Simulation summary

ε-InSe [P-6m2, #187] (sheared by +3.38% between the [1-100] and [0001] axes) was studied in HSE06+D3, where its calculated Eg equals 1.22 eV. Measurements on unstrained InSe (P-6m2) find a band gap of 1.31 eV (4 K, near-band-edge photoluminescence peak).
GdAuF6 [R-3, #148] was studied in SevenNet-l3i5 (machine-learned potential) (remark: doubtful: it relaxed to a cell whose proportions differ from the given one's by over 8%; without LO-TO splitting), where its top zone-centre optical mode equals 491 1/cm.
Within DFT-PBEsol, Y2BiO2 [I4/mmm, #139] is found to have a calculated Eg of 0.00 eV. When it is measured, the band gap is 0 eV (a metal, no gap).
Ti4ZnInO2 [P-6m2] (-1.2% biaxial strain in the (10-10) plane) was studied in DFT-PBEsol, where its V/N equals 13.2 Å^3/atom.
MgNbPt2 [P4/mmm, #123] was studied in HSEsol, where its polycrystalline shear modulus in the Voigt-Reuss-Hill approximation equals 106.5 GPa, its polycrystalline Young's modulus (Hill) equals 268.3 GPa, its elastic stiffness c11 equals 383.7 GPa, its elastic stiffness c12 equals 65.28 GPa, its elastic stiffness c13 equals 132.5 GPa and its elastic stiffness c33 equals 257.9 GPa.
LiNaAl2S4 [I-4] was studied in PET-OMat-S (machine-learned potential), where its V/N equals 21.8 Å^3/atom.
Within DFT-HSE06, Nb5In3 [Cmmm, #65] is found to have a V/N of 18.9 Å^3/atom.
Within HSEsol, Mg2Cd3S4Se [Imm2, #44] ((001) plane strained biaxially by -0.75%) is found to have a calculated minimum direct band gap of 2.479 eV.
Within r2SCAN+D3(BJ), Ge3S4Se2 [C2/m, #12] is found to have a V/N of 20.9 Å^3/atom.
Mg2Hg2SSe3 [P3m1, #156] was studied in DFT-HSE06, where its unit-cell parameter a equals 4.258 angstrom, its lattice parameter c equals 13.76 angstrom, its ρ_calc equals 5.524 g/cm^3 and its mean nearest-neighbour (NN) spacing equals 2.561 angstrom.
Within DFT-PBEsol, BaTi2O5 [Pmmn, #59] is found to have a lowest zone-centre optic mode frequency (negative when imaginary) of 66.99 1/cm, a mean clamped-ion dielectric constant of 4.139 and a mean long-wavelength refractive index of 2.034.
Within MS-B86bl, Ca2ZrMnO6 [Fm-3m, #225] (remark: not the ground state) is found to have a maximum site-projected spin moment of 2.717 μB.
SnPbYI7 [Cm, #8] was studied in DFT-r2SCAN, where its ρ_calc equals 5.089 g/cm^3, its mean nearest-neighbour (NN) spacing equals 3.108 angstrom, its unit-cell parameter a equals 14.89 angstrom, its unit-cell parameter b equals 4.378 angstrom, its lattice parameter c equals 13.86 angstrom and its conventional-cell β equals 109.7 deg.
AgBiSF2 [Cmcm, #63] was studied in DFT-r2SCAN, where its mh* (harmonic average over directions) equals 1.539 mₑ.
B3 BeSe was studied in SOGGA11, where its ε(0) equals 7.8.
Within PET-MAD-S 1.6 (machine-learned potential), HfThBr8 [I-4m2, #119] is found to have an elastic stiffness c44 of 14.19 GPa, a Voigt-Reuss-Hill Poisson ratio ν_VRH of 0.256, a speed of sound (longitudinal, polycrystalline) of 3.268 km/s, a S-wave velocity of the polycrystalline material of 1.871 km/s and an elastic-constant Debye temperature TD of 199.1 K.
FeRu3Al8 [Immm] was studied in DFT-r2SCAN, where its E_form equals -0.63 eV per atom.
BaPbSe2 [P63/mmc, #194] was studied in DFT-PBEsol (remark: doubtful), where its ε(0) equals 26.3.
ordered Hf0.75Zr0.25N [P4/mmm, #123] was studied in DFT-r2SCAN, where its electron-phonon resistivity at 300 K equals 16.6 uOhm cm.
Cu2S3 [Fdd2] was studied in DFT-PBEsol (remark: doubtful), where its ε(0) equals 17.0.
Within MACE-MPA-0 (machine-learned potential), Pt2Al3 [R-3m, #166] (remark: without LO-TO splitting) is found to have a top zone-centre optical mode of 302 1/cm.
MgZn5S4Te2 [Cm, #8] (lattice parameters set to CdZn5S4Te2 values) was studied in DFT-r2SCAN, where its calculated Eg equals 1.46 eV.
Ge4C [R3m, #160] ((0001) plane strained biaxially by +3%) was studied in DFT-r2SCAN, where its lowest zone-centre optic mode frequency (negative when imaginary) equals 53.92 1/cm.
Within PET-OMat-S+D3(BJ) (machine-learned potential), Cd2ZnSe3 [I-4m2, #119] is found to have an orientation-averaged phonon thermal conductivity at 300 K of 4.951 W/mK, a basal-plane (⊥ c) lattice thermal conductivity at T = 300 K of 5.444 W/mK and a direction-averaged lattice contribution to the thermal conductivity at 300 K with every element isotopically pure of 5.052 W/mK. Experimentally, Cd2ZnSe3 (alloy, P63mc) has a thermal conductivity of 2.449 W/(m K) (295 K, photopyroelectric diffusivity and effusivity).
Within GFN1-xTB (tight binding), Zr3S2Se4 [R3, #146] (uniaxial strain ε = -2% along [0001]) (remark: doubtful: it relaxed to a cell whose proportions differ from the given one's by over 8%) is found to have a strain energy Es of 1.418 meV per atom and a uniaxial tensile stress (negative in compression) of -0.955 GPa.
Within GFN1-xTB (tight binding), ordered Sn0.25Si0.25Ge0.5 [P3m1, #156] ([1-100] axis strained by +4.5%, remaining dimensions unchanged) is found to have a lowest zone-centre optic mode frequency (negative when imaginary) of 27.34 1/cm.
Within Stillinger-Weber (force field), CdHgZn2Te4 [Cm, #8] (uniaxial strain ε = -1% along [100]) is found to have a lowest zone-centre optic mode frequency (negative when imaginary) of 46.68 1/cm.
Within DFT-r2SCAN, Ti2C [Pbcn] is found to have a ρ_calc of 4.579 g/cm^3, a mean nearest-neighbour (NN) spacing of 2.120 angstrom, a unit-cell parameter a of 4.936 angstrom, a unit-cell parameter b of 5.946 angstrom, a lattice parameter c of 5.325 angstrom and a shortest Ti–X distance (X any atom) of 2.120 angstrom.
Within DFT-r2SCAN, Al7N4Sb3 [R3m] is found to have an E_form of -0.68 eV per atom.
Within DFT-r2SCAN, BaSrPdAg [Amm2, #38] ((001) plane strained biaxially by +2%) is found to have a unit-cell parameter a of 4.868 angstrom, a unit-cell parameter b of 4.529 angstrom, a lattice parameter c of 11.59 angstrom, a ρ_calc of 5.710 g/cm^3, a mean nearest-neighbour (NN) spacing of 3.080 angstrom and a minimum first-shell distance around Sr of 3.237 angstrom.
Rb2Li2SeTe [P4mm] was studied in DFT-PBEsol (remark: without LO-TO splitting), where its top zone-centre optical mode equals 339 1/cm.
Within DFT-r2SCAN, CuPt4 [I4/m, #87] ((001) plane strained biaxially by -1.6%) is found to have a lowest zone-centre optic mode frequency (negative when imaginary) of 103.4 1/cm.